ScIn2AlN4 (space group Cmmm) | vdW-DF-cx | volume: 11.5 Å³ per atom
GaBAs2 (space group R3m) | GGA-PBEsol | volume: 18.0 Å³ per atom
MgZnGe2O4 (space group Cm) | r²SCAN | volume: 12.9 Å³ per atom
AgAl (space group Cmmm), pressure: 2.5 GPa | r²SCAN | volume: 16.3 Å³ per atom [observed: AgAl (R-3m) at ambient pressure: volume = 17.18 Å³/atom (diffraction)]
Sc3InGaN5 (space group I4mm), -0.5% uniaxial strain along [001] | GGA-PBEsol | volume: 11.1 Å³ per atom
Pb3SnSTe3 (space group P4/mmm), +0.5% biaxial strain in the (001) plane | LDA | volume: 30.1 Å³ per atom
InGaAsSb (space group P3m1), pressure: 1.5 GPa | GGA-PBEsol | volume: 27.6 Å³ per atom
In2GaAs3 (space group P6_3mc) | GGA-PBE | volume: 27.7 Å³ per atom